Simulation summary

When unstrained HgCr2S4 (spinel, Fd-3m) is measured, the saturation moment per atom is 0.764 μB.
Q: What does DFT (LDA) give for HgCr2S4 in Fd-3m (-3% uniaxial strain along [001])?
A: The magnetic moment per atom is 0.9 μ_B/atom.

Q: What does DFT-r2SCAN give for CrTaN2 in No. 166?
A: The magnetic moment per atom is 0.5 μ_B/atom.

Q: What does DFT-PBEsol give for a sheet of HfVSe4 (on the lattice of HfVS4)?
A: The magnetic moment per atom is 0.2 μ_B/atom.

As measured, Fe0.5Pd0.5 (alloy, Fm-3m) has a saturation moment per atom of 1.604 μB.
Task: estimate the BLYP result for PdFe in No. 123.
Answer: magnetic moment per atom 1.5 μ_B/atom

Q: What does DFT-PBE give for CsCl-type PtMn (P = 10 GPa)?
A: The magnetic moment per atom is 2.2 μ_B/atom.

In experiments on Ni3Fe (Pm-3m) at ambient pressure, the saturation moment per atom is 1.183 μB (magnetic induction).
Task: estimate the DFT-r2SCAN result for L12 Ni3Fe in Pm-3m (at 7.5 GPa).
Answer: magnetic moment per atom 1.3 μ_B/atom

Task: estimate the revPBE result for Y2Ru2O7 in No. 227.
Answer: magnetic moment per atom 0.1 μ_B/atom

Task: estimate the DFT-r2SCAN result for CrGa2O4 in No. 227 (remark: not the ground state).
Answer: magnetic moment per atom 0.0 μ_B/atom